{"compound": "Rb2CsAs", "space_group": "#225", "method": "DFT-PBEsol", "volume [Å3/atom]": 37.6}
{"compound": "CuMgSi", "space_group": "#129", "method": "DFT-PBEsol", "volume [Å3/atom]": 15.5}
{"compound": "InCdRbF6", "space_group": "#149", "method": "DFT-r2SCAN", "volume [Å3/atom]": 19.2}
{"compound": "HgCuAgGeSe4", "space_group": "#82", "system": "-1% biaxial strain in the (100) plane", "method": "PET-MAD-S 1.6+D3(BJ) (machine-learned potential)", "volume [Å3/atom]": 24.3}
{"compound": "BiNbBaO6", "space_group": "#149", "method": "DFT-HSE06", "volume [Å3/atom]": 16.5}
{"compound": "Ru2LaSiAs", "space_group": "#107", "system": "at 6 GPa", "method": "DFT-r2SCAN", "volume [Å3/atom]": 17.4}
{"compound": "CaCsSb", "space_group": "#129", "method": "PET-OMat-S+D3(BJ) (machine-learned potential)", "volume [Å3/atom]": 41.9}
{"compound": "Al3P2As", "space_group": "#44", "system": "+0.5% biaxial strain in the (100) plane", "method": "mBEEF", "volume [Å3/atom]": 21.3}
{"compound": "SnS2", "space_group": "#122", "method": "TM", "volume [Å3/atom]": 26.6}
{"compound": "Al2GaIn2N5", "space_group": "#44", "method": "DFT-PBEsol", "volume [Å3/atom]": 12.5}
{"compound": "GaCo3Sc2", "space_group": "#166", "system": "at 2.5 GPa", "method": "r2SCAN+SOC", "volume [Å3/atom]": 13.6}
{"compound": "wurtzite GaAs", "space_group": "#186", "system": "-1% biaxial strain in the (11-20) plane", "method": "GFN1-xTB (tight binding)", "volume [Å3/atom]": 23.7, "expt.": "unstrained GaAs (F-43m): volume 22.59 Å³/atom (diffraction)"}